DFT results

V₂NaF₇ (Cmmm) | PBE+U | mean atomic volume: 13.0 Å³ per atom
Fe4Co2PtNi (Amm2), -3.6% uniaxial strain along [100] | DFT (PBEsol) | mean atomic volume: 11.4 Å³ per atom
InScAl2O6 (P21/c) | DFT (PBEsol) | mean atomic volume: 10.8 Å³ per atom
ordered Mg₀.₂₅Zn₀.₇₅O (P3m1), under biaxial strain of -1% in the (0001) plane | PBEsol+D3 | mean atomic volume: 11.6 Å³ per atom
ordered GaP₀.₂₅As₀.₇₅ (P3m1) | SevenNet-0 (machine-learned potential) | mean atomic volume: 23.0 Å³ per atom
ScLaB₂O₆ (R-3) | DFT (PBEsol) | mean atomic volume: 11.7 Å³ per atom
W₃SO₁₂ (Pmmm) | DFT (PBE) | mean atomic volume: 12.7 Å³ per atom
ordered Si₀.₅Ge₀.₅ (Imm2) | DFT (PBE) | mean atomic volume: 22.0 Å³ per atom
VWN2 (Pmm2), +0.8% biaxial strain in the (001) plane | DFT (PBEsol) | mean atomic volume: 9.4 Å³ per atom
t-Te | CHGNet 0.3.0+D3(BJ) (machine-learned potential) | mean atomic volume: 33.6 Å³ per atom [measured: volume 34.00 Å³/atom (diffraction)]
TaMo3S5Se3 (Pm) | optB88-vdW | mean atomic volume: 20.0 Å³ per atom
ordered Cd₀.₅Hg₀.₅Te (P3m1), P3m1 site ordering, fraction of unlike pairs = 38% | PET-MAD-S 1.6 (machine-learned potential) | mean atomic volume: 35.4 Å³ per atom